DFT results

We ran HISS on the (110) surface of LiAlTe2 (I-42d) (11.2 Å film) and found that its electron affinity (EA) is 3.39 eV.
We ran GGA-PBEsol on the (100) CuLi4NBr2 surface (Immm, no. 71) (5.5 Å film) and found that its surface formation energy is 0.86 J/m².
When the (100) ordered PbS0.5Se0.25Te0.25 surface (C2/m, no. 12) (7.0 Å film) is calculated with DFT-LDA, the computed E_gap is 0.42 eV.
When CeSnS4 (P4/mmm) is calculated with RPA@r2SCAN (remark: doubtful: the cell and its end members may not have kept one structure), the CeS2–SnS2 mixing energy (Fm-3m endmembers as reference) is 44.92 meV/atom.
We ran optPBE-vdW on Ru substituting for Ge in Hf3Ge2 (P4/mbm) (1 in 12) (remark: doubtful: it includes the strain energy of another functional's geometry) and found that its ΔE_sub is 1.12 eV.
When the (110) ordered Mg0.5Zn0.5Sc surface (P4/mmm, no. 123) (7.0 Å film) is calculated with HSE (remark: doubtful: it includes the strain energy of another functional's geometry), the surface formation energy is 1.26 J/m².
When Ge substituting for Si in SrSiO3 (Pm-3m) (1 in 8) is calculated with HSE (remark: doubtful: it includes the strain energy of another functional's geometry), the ΔE_sub is 2.85 eV.
When a (10-10)-oriented surface of HfRuGa intermetallic (P-62m, no. 189) (18.2 Å film) is calculated with AM05 (remark: doubtful: it includes the strain energy of another functional's geometry), the surface formation energy is 2.58 J/m².
We ran r²SCAN on AuCu2Zn intermetallic (I-4m2, no. 119) and found that its formation energy is -0.12 eV per atom.
When a (100)-oriented surface of lithium ruthenium tin oxide (Li2RuSnO6) (Pnn2, no. 34) (9.8 Å film) is calculated with HSE, the maximum site-projected spin moment is 1.841 Bohr magnetons.
When the point defect V_S⁰ (site 2 of 3) in MoTaS3Te (Imm2, no. 44) (24-atom cell) is calculated with rVV10 (remark: doubtful: the cells may differ in a second way, such as a distortion that only some of them made, so their differences needn't come from the stated change), the average DOS within approximately ±0.4 eV of the Fermi level is 0.450 states/eV per atom.
When MnCu2Ga3 (P4/mmm) is calculated with HSE, the average DOS within approximately ±0.4 eV of the Fermi level is 0.225 states/eV per atom, the spin polarisation in the vicinity of the Fermi level is 11.06 % and the maximum site-projected spin moment is 3.571 Bohr magnetons.
We ran vdW-DF3-opt2 on a nanosheet of Ge2ZrF8 (C2/m, no. 12) (2 layers) (remark: doubtful) and found that its effective mass of electrons is 3.45 m_e.
We ran SCAN on the point defect O_i⁰ in ordered Sc0.125In0.125Al0.75N (P3m1, no. 156) (48-atom cell, from the pure elements) (remark: doubtful: it includes the strain energy of another functional's geometry) and found that its formation energy is 0.16 eV.
Experiment gives bulk GeO2 (rutile, P42/mnm) a band gap of 4.68 eV (10 K, optical absorption). When a (100)-oriented surface of germanium dioxide (GeO2) (Pnma, no. 62) (9.7 Å film) is calculated with GW (G0W0@r2SCAN), the computed E_gap is 5.86 eV.
When the point defect Ga_Al in La4AgZn2Al intermetallic (R-3m, no. 166) (1 in 4) is calculated with SOGGA, the average DOS within approximately ±0.4 eV of the Fermi level is 0.959 states/eV per atom.
We ran GGA-PBEsol on NiCu2Al intermetallic (R3m, no. 160) and found that its computed E_gap is 0.00 eV.
We ran GGA-PBEsol on ordered AlP0.4As0.2Sb0.4 (Imm2, no. 44) and found that its effective mass of electrons is 0.34 m_e.
We ran optB88-vdW on a (11-20)-oriented film of ordered Mg0.25Zn0.75Te (about 11 Å thick, with Se for the outermost Te) and found that its electron affinity (EA) is 3.34 eV.
When ordered Lu2Zr1.5Ti0.5O7 (R-3m, no. 166) is calculated with OFR2, the effective mass of electrons is 0.63 m_e.
Measurements on V (bcc, Im-3m) find a mean surface energy of 2.5 J/m². When a (10-11)-oriented surface of vanadium (V) (Im-3m, no. 229) (10.2 Å film) is calculated with PET-OMat-S (machine-learned potential), the surface formation energy is 2.38 J/m².
We ran BEEF-vdW on the (100) surface of Hf2TiNbN4 (I-4m2) (11.0 Å film) and found that its average DOS within approximately ±0.2 eV of the Fermi level is 0.421 states/eV per atom.
When the point defect V_Ti⁰ (15-fold site) in titanium niobium gallium antimonide (Ti7Nb3Ga3Sb3) (P-62m, no. 189) (32-atom cell, from the pure elements) is calculated with PET-OMat-S (machine-learned potential), the formation energy is 1.58 eV.
We ran BEEF-vdW on Ta2IrAl3 intermetallic (P6_3/mmc, no. 194) and found that its formation energy is -0.58 eV per atom.